Calculated properties

With DFT (LDA), we obtain for Ga4S3Te3 in Immm (at 1 GPa) a density of states within about 0.2 eV of the Fermi level of 0.387 states/eV per atom.

Calculations on monoclinic TiNiGeSi in Pm (+2% uniaxial strain along [100]) with DFT-PBE yield a density of states within about 0.2 eV of the Fermi level of 0.611 states/eV per atom, an energy relative to the unstrained cell of 2.716 meV/atom and a uniaxial stress, positive in tension of 3.080 GPa.

With revPBE, we obtain for PbSrTi2O6 in P4/mmm (at 20 GPa) (remark: doubtful) a mean electron effective mass of 0.59 m_e.

Calculations on orthorhombic Ta₂NbN₃ in Ima2 with DFT (LDA) yield a density of states within about 0.4 eV of the Fermi level of 0.115 states/eV per atom.

With DFT-PBE, we obtain for rhombohedral Cs₄HgNi₃F₁₂ in R3̄m a net magnetic moment of 0.30 μB/atom.

When unstrained AgBr (Fm-3m) is measured, the hole mass is 1.71 m_e (single crystal, polaron mass; one of two values from band anisotropy, cyclotron resonance). With DFT-r2SCAN, we obtain for AgBr in F-43m (+1% biaxial strain in the (001) plane) a hole mass (harmonic mean over directions) of 0.662 m_e, an energy relative to the unstrained cell of 0.120 meV/atom and a mean in-plane stress, positive in tension of 0.060 GPa.

With PBE+D3(BJ), we obtain for orthorhombic NbWMo₂Se₈ in Pmm2 a volume of 20.0 Å³/atom.

Experiment gives unstrained InSb (F-43m) a volume of 33.98 Å³/atom (diffraction). Calculations on wurtzite indium antimonide in P6₃mc (+2.4% uniaxial strain along [11-20]) with DFT-PBE yield a volume of 36.9 Å³/atom.

Calculations on hexagonal Ba₃P in P6₃/mcm (at 4 GPa) with r2SCAN+SOC yield a volume of 37.7 Å³/atom.

Calculations on fcc platinum with rev-vdW-DF2 yield a density of states within about 0.2 eV of the Fermi level of 1.855 states/eV per atom and a mean Fermi velocity of 4.134 10⁵ m/s.

As measured, MnPd (CuAuI type, P4/mmm) has an ordered moment of 4.4 μB (for Mn, 298 K, neutron diffraction). With DFT (LDA), we obtain for CsCl-type MnPd (remark: not the ground state) a density of states within about 0.2 eV of the Fermi level of 0.685 states/eV per atom, a mean Fermi velocity of 4.993 10⁵ m/s, a spin polarisation near the Fermi level of -47.69 % and a largest spin moment on one atom of 3.727 μB.

With PET-OMAD-S (machine-learned potential), we obtain for tetragonal Cs₂SnGeI₆ in P4/m a formation energy of -1.03 eV/atom.

With GLLB-SC, we obtain for 2H-tungsten diselenide in P6₃/mmc a mean electron effective mass of 0.46 m_e.

With r2SCAN+D3(BJ), we obtain for trigonal ordered GaSe₀.₇₅S₀.₂₅ in P3m1 (+2.4% shear strain between [11-20] and [0001]) a mean electron effective mass of 0.20 m_e.

Calculations on rhombohedral Li₂CdZnP₂ in R3m with DFT-PBEsol yield a lowest optical phonon at the zone centre (negative if imaginary) of 77.86 cm⁻¹.

Calculations on tetragonal ordered Ga₀.₅Al₀.₅P in P4̄m2 with DFT-PBE yield a volume of 20.9 Å³/atom.